DFT results

With r²SCAN, we obtain for cubic V6SnSb (Pm-3) a formation energy of -0.20 eV atom⁻¹.

Calculations on orthorhombic TiCl2 (Fmm2) with r2SCAN+rVV10 (remark: doubtful) yield a directionally averaged hole effective mass (harmonic mean) of 0.892 m_0.

With HSE, we obtain for Pb4ZnS5 (R-3m) (on the lattice of Pb4CdS5) an average nearest-neighbor distance ⟨d_NN⟩ of 2.905 angstrom and an average Zn-site bond length (6 nearest neighbors) of 2.723 angstrom.

With r²SCAN, we obtain for hexagonal Ru7Pt (P-6m2) a V/N of 13.8 Å³ per atom.

With SevenNet-l3i5 (machine-learned potential), we obtain for YCuO3 (R-3c) (remark: without LO-TO splitting) a top zone-centre optical mode of 551 1/cm.

With GGA-PBEsol, we obtain for AlMoCo10 (R-3) a D(E) averaged from about 0.4 eV below to about 0.4 eV above E_F of 1.286 states/eV per atom, a spin polarization near the Fermi level of -33.58 % and a highest spin magnetic moment among all atomic sites of 1.341 Bohr magnetons.

Calculations on tetragonal In4Al2Sb3As3 (P-4m2) (ε_biax = -2.4% in the (001) plane) with r²SCAN yield an a-axis lattice constant of 4.275 angstrom, a cell length c of 19.07 angstrom, a calculated density of 5.257 g cm⁻³, an average nearest-neighbor distance ⟨d_NN⟩ of 2.622 angstrom, a minimum first-shell distance around Sb of 2.642 angstrom and a maximum distance from Sb to its first-shell neighbors of 2.779 angstrom.

Calculations on hexagonal Ta2Nb2MoP5 (P-6m2) (P-6m2 configuration, 20% heteroatomic pairs) with AM05 (remark: doubtful: it includes the strain energy of another functional's geometry) yield a formation energy of -0.97 eV atom⁻¹.

Calculations on monoclinic Y2SnTe4 (Cm) (pressure: 1 GPa) with revM06 yield a calculated lowest direct bandgap of 2.476 eV.

Calculations on rhombohedral Zr2AuGa3 (R-3m) with GGA-PBEsol yield a V/N of 17.1 Å³ per atom.

Calculations on cubic NaLi3Nb4O12 (Im-3m) with HSE (remark: doubtful) yield a directionally averaged hole effective mass (harmonic mean) of 1.495 m_0.

Calculations on Y3TiCo8 (R3m) with LDA yield a net magnetic moment μ of 0.00 μB per atom.

Calculations on tetragonal RbAuF4 (P4/mmm) with MS0 yield a D(E) averaged from about 0.2 eV below to about 0.2 eV above E_F of 0.146 states/eV per atom.

Calculations on černýite (Cu2CdSnS4) with r²SCAN yield an a-axis lattice constant of 5.585 angstrom, a cell length c of 10.88 angstrom, a calculated density of 4.760 g cm⁻³ and an average nearest-neighbor distance ⟨d_NN⟩ of 2.357 angstrom. In experiments on it, a = 5.586, c = 10.834 Å (stannite, 300 K) and the density is 4.77 g/cm³ (tetragonal, X-ray density).

Calculations on triclinic La4Sc3InO12 (P-1) with MACE-MPA-0 (machine-learned potential) yield a lowest zone-centre optic mode frequency (negative when imaginary) of 86.03 1/cm.

Calculations on tetragonal Hf3VCo4 (P4/mmm) (ε_biax = -2% in the (001) plane) with HSE yield a net magnetic moment μ of 0.65 μB per atom.

With rev-vdW-DF2, we obtain for trigonal Sn2ZrS4Te2 (P-3m1) a V/N of 25.8 Å³ per atom.

With HSE, we obtain for Li2SrNb2O7 (I4/mmm) (-1% biaxial strain in the (001) plane) a V/N of 11.7 Å³ per atom. Experimentally, unstrained Li2SrNb2O7 (I4/mmm) has a volume of 11.76 Å³/atom (diffraction).

Calculations on orthorhombic Ta2Al3 (Cmcm) (pressure: 15 GPa) with GGA-PBEsol yield a V/N of 14.9 Å³ per atom.

With MACE-MPA-0 (machine-learned potential), we obtain for cubic MoGaF6 (Fm-3m) a V/N of 16.1 Å³ per atom.

With HSE, we obtain for cubic Ir2HgGa (Fm-3m) a V/N of 15.6 Å³ per atom.

Calculations on cubic MgTaRu2 (Fm-3m) with GGA-PBEsol yield a formation energy of -0.29 eV atom⁻¹.

With SCAN+rVV10, we obtain for cubic NaScRuH6 (F-43m) a V/N of 8.3 Å³ per atom.

Calculations on rhombohedral AlZn2SbO6 (R3) with TASK yield an electron band mass of 0.34 m_0.

With GGA-PBEsol, we obtain for rhombohedral V3IrGaTe8 (R3m) a V/N of 23.7 Å³ per atom.

Calculations on monoclinic Ga6BN2As5 (Cm) with r²SCAN (remark: doubtful) yield an electron band mass of 0.07 m_0.

With SCAN, we obtain for purple plague (AuAl2) (ε_biax = +1% in the (111) plane) a calculated E_g of 0.00 eV. Experimentally, unstrained AuAl2 (Fm-3m) has a band gap of 0 eV (a metal, no gap).

With LDA, we obtain for Cu2Ge (Fm-3m) a D(E) averaged from about 0.2 eV below to about 0.2 eV above E_F of 0.362 states/eV per atom, a mean Fermi speed of 10.79 10⁵ m/s, a modulus of rigidity (Hill average) of 21.35 GPa, an isotropic Young's modulus in the Voigt–Reuss–Hill (VRH) scheme of 60.72 GPa, a stiffness matrix element C11 of 146.1 GPa and a stiffness matrix element C12 of 122.6 GPa.

With HSE12s, we obtain for orthorhombic WMn2AlB4 (Pmmm) (remark: doubtful) a bulk modulus of 161 GPa.

With GLLB-SC, we obtain for cubic spinel CdIn2O4 (pressure: 8 GPa) a calculated lowest direct bandgap of 3.062 eV.

Calculations on trigonal La3LuSc2O9 (P3m1) (ε_biax = -2% in the (0001) plane) with SevenNet-0 (machine-learned potential) yield a V/N of 13.9 Å³ per atom.

Calculations on monoclinic C22H18B2 (P21/c) (pressure: 2 GPa) with HSE06+D3 yield an a-axis lattice constant of 3.765 angstrom, a unit cell dimension b of 9.934 angstrom, a cell length c of 18.50 angstrom, a calculated density of 1.459 g cm⁻³, an average nearest-neighbor distance ⟨d_NN⟩ of 1.165 angstrom and a minimum first-shell distance around H of 1.080 angstrom.